Calculated properties

crystal; symmetry; case; theory; volume [Å³/atom]; experimental value
monoclinic InNbO4; #14; -; PET-OMat-S (machine-learned potential); 11.8; InNbO4 (P2/c): volume = 11.96 Å³/atom (diffraction)
TaTe4; P4/mcc; -2.4% biaxial strain in the (001) plane; DFT-PBE; 29.7; unstrained TaTe4 (P4cc): volume = 28.89 Å³/atom (diffraction)
cubic Cu3N; #221; uniaxial strain ∥ [001]: -1.2%; AM05; 13.5; unstrained Cu3N (Pm-3m): volume = 13.87 Å³/atom (diffraction)
tetragonal ZnO; #123; -; DFT (LDA); 13.2; ZnO (P63mc): volume = 11.90 Å³/atom (298 K, diffraction)
rhombohedral Zr5C2N3; #166; +1.5% isotropic strain within the (0001) plane; PET-OMAD-S (machine-learned potential); 12.4; -
B2 TiCu; #221; -; DFT (LDA); 13.6; TiCu (P4/mmm): volume = 14.08 Å³/atom (diffraction)
orthorhombic Cr2Ni6P3; #59; -; DFT-PBE; 11.3; -
monoclinic MgZnO2; #8; -1.5% isotropic strain within the (001) plane; rigid-ion Morse (force field); 11.7; -
trigonal HgTe; #154; +2% isotropic strain within the (0001) plane; DFT-PBEsol; 29.8; unstrained HgTe (F-43m): volume = 33.85 Å³/atom (diffraction)
ilmenite-type CaSnO3; -; -; rigid-ion Morse (force field); 13.4; volume = 13.29 Å³/atom (diffraction)
rocksalt ScN; #225; -; DFT-PBEsol; 11.1; volume = 10.94 Å³/atom (diffraction)
rock-salt NaBr; Fm-3m; -; WC; 26.3; volume = 26.64 Å³/atom (diffraction)
hexagonal LaRu3As2; #191; -1.6% isotropic strain within the (0001) plane; MACE-MPA-0 (machine-learned potential); 17.4; -
SiGeO4; P21; +3% biaxial strain in the (001) plane; DFT-PBE; 16.9; -
monoclinic Mg4Zn3O7; #8; uniaxial strain ∥ [001]: -1.5%; SevenNet-l3i5 (machine-learned potential); 9.8; -
monoclinic KNaMn2F6; #11; -; PBE+U; 14.4; -